Calculated properties

KLaTi2O6 (P4/mmm), +3% biaxial strain in the (100) plane, other dimensions held by PET-OMat-S (machine-learned potential) → strain energy 26.04 meV/atom, mean in-plane stress σ_∥ (positive = tensile) 10.51 GPa
YHF (F-43m) by SevenNet-0 (machine-learned potential) → formation enthalpy -1.95 eV atom⁻¹
CdZnW2O8 (P2), +3% shear strain between [001] and [010] by DFT (PBE) → electron band mass 1.65 m_e
Zn₂NCl (P3m1, No. 156), biaxially strained by +3% in the (0001) plane by PBE+D3(BJ) (remark: doubtful: the gap is so narrow that the bands may be crossed or inverted) → calculated band gap E_g 0.07 eV [experiment: unstrained Zn2NCl (Pna21): band gap 3.21 eV]
zinc-blende BeS (F-43m), -1% uniaxial strain along [001] by DFT (PBE) (remark: without LO-TO splitting) → top zone-centre optical mode 560 cm⁻¹
TiO₂ (P3₂21, No. 154), biaxially strained by -1.2% in the (11-20) plane by DFT (PBEsol) (remark: doubtful) → electron band mass 1.26 m_e [experiment: unstrained TiO2 (anatase, I41/amd): electron mass 1 m_e (single crystal)]
W₂MoO₉ (P-3m1, No. 164) by DFT (PBE) → cell volume per atom 14.0 Å³/atom
Al2PBi (P3m1), +2.4% biaxial strain in the (11-20) plane by SevenNet-0 (machine-learned potential) → cell volume per atom 26.7 Å³/atom